First-principles data

GaAl2N3 in Imm2, at 12 GPa / DFT-PBEsol / volume: 10 Å³ per atom
B19 TiPt in Pmma, (001) plane strained biaxially by -1% / EAM (force field) / volume: 16 Å³ per atom; vs experiment: unstrained TiPt (Pm-3m): volume = 16.26 Å³/atom (diffraction)
WAgGa₂ in P4/mmm / DFT-HSE06 / volume: 16 Å³ per atom
TaTiSi in I4/mmm / PET-OMat-S (machine-learned potential) / volume: 16 Å³ per atom
In₂B₂NSb₃ in P3m1 / DFT-PBEsol / volume: 21 Å³ per atom
LaPd₄Al₃ in R3̄m / DFT-PBEsol / volume: 17 Å³ per atom
ScIn2GaN4 in P3m1 / DFT-r2SCAN / volume: 14 Å³ per atom
RhPtCu₄ in P4/mmm / optB86b-vdW / volume: 13 Å³ per atom
ZrVS4 in P2/m / rVV10 / volume: 20 Å³ per atom
LaCoIn₅ in P4/mmm / DFT (LDA) / volume: 22 Å³ per atom
Ag₂AuGaF₆ in C2/m / r2SCAN+SOC / volume: 14 Å³ per atom
InScCu₂O₂Te₂ in P4mm / DFT-PBEsol / volume: 17 Å³ per atom